- YVO4 (I41/amd), neutral V-on-Y antisite, 36-atom cell, from the pure elements: LAK (remark: doubtful: it includes the strain energy of another functional's geometry) defect formation energy 5.00 eV
- trigonal Zn3In2Te6 (P3m1), point defect Cd(In) (4-fold site), substitution level 1/6: r2SCAN (remark: doubtful: the moment doesn't fit the electron count, so bands are partly filled on this k-mesh) calculated width of the largest electronic gap close to E_F 0.455 eV, calculated energy of the lowest unoccupied state relative to the highest occupied state 0.000 eV
- FeCoNi, slab cut parallel to the (010) plane, ≈9-Å-thick layer with the outermost Fe substituted by Mn, indices in the ordered crystal's lattice basis: PBEsol electronic density of states near the Fermi level (within about 0.2 eV) 1.200 states/eV per atom, spin polarisation near the Fermi level -52.31 %, max. atomic spin moment m_s 3.182 μB
- trigonal HfTaNbC3 (11-20) surface (P3m1), 4.8 Å thick layer: r2SCAN electronic density of states near the Fermi level (within about 0.2 eV) 0.507 states/eV per atom
- orthorhombic TaWGe2Si2 (010) surface (Amm2), 9.3 Å thick layer: PBEsol average distance from each atom to its closest neighbor 2.598 Å, film thickness (nucleus to nucleus) 7.381 Å, minimum interatomic distance 2.491 Å
- tetragonal ordered Ba0.75Ca0.25ZrO3 (P-42m): SevenNet-l3i5+D3(BJ) (machine-learned potential) volume 14.7 Å3/atom
- LiGaS2 (Pna21), (010) surface, 11.8 Å film: PBEsol conduction band minimum below the vacuum level 3.50 eV
- hexagonal CsCdBr3 (P63/mmc), point defect Au(Cd), substitution level 1/6: HSE06@PBE calculated width of the largest electronic gap close to E_F 1.652 eV, calculated energy of the lowest unoccupied state relative to the highest occupied state 1.335 eV, cell spin magnetic moment 1 μB, max. atomic spin moment m_s 0.355 μB; vs measured: undoped CsCdBr3 (P63/mmc): optical gap 4.1 eV (experimental value quoted from earlier work)